Calculated properties

We ran GGA-PBEsol on Cu [Fm-3m] and found that its compression modulus is 168 GPa. As measured, it has a bulk modulus of 137.3 GPa (fcc, 300 K, resonant ultrasound spectroscopy).
When AlCoNiTa [P4mm] is calculated with PET-OMat-S (machine-learned potential), the compression modulus is 187 GPa.
We ran rev-vdW-DF2 on BaAl2 [Fd-3m] and found that its compression modulus is 43 GPa.
We ran r2SCAN meta-GGA on CaWO4 [I41/amd] and found that its compression modulus is 81 GPa. When CaWO4 (tetragonal, I41/a) is measured, the bulk modulus is 77.28 GPa (295 K, adiabatic, Hill average of single-crystal elastic constants).
When In2Li2S3Se [C2] is calculated with r2SCAN meta-GGA, the compression modulus is 39 GPa.
We ran r2SCAN+D3(BJ) on AlN4Sc2Y [I4/mmm] and found that its compression modulus is 208 GPa.
When BaNbSb2 [I4/mmm] is calculated with SevenNet-l3i5 (machine-learned potential), the compression modulus is 50 GPa.
We ran r2SCAN meta-GGA on Co4Ge3Si [R3] and found that its compression modulus is 190 GPa.
We ran GGA-PBE on Cd3Pd [Pm-3m] and found that its compression modulus is 83 GPa.
We ran GGA-PBEsol on Ga2InP3 [P3m1] and found that its compression modulus is 77 GPa.
When FeNi6Pt [P4/mmm] is calculated with PET-OMat-S (machine-learned potential), the compression modulus is 193 GPa.
When OZn [Fm-3m] (on the lattice of NiO) is calculated with GGA-PBEsol, the compression modulus is 306 GPa. When OZn (Fm-3m) is measured, the bulk modulus is 202.5 GPa (powder, 300 K, high-pressure X-ray diffraction).
We ran GGA-PBEsol on SiW [Cmmm] and found that its compression modulus is 235 GPa.
When Ga3P2Sb [I-4m2] is calculated with RPBE, the compression modulus is 60 GPa.
We ran GGA-PBEsol on Ge7C [P3m1] and found that its compression modulus is 78 GPa.
When Fe3O6Sb [R3] is calculated with PET-OMat-S (machine-learned potential), the compression modulus is 146 GPa.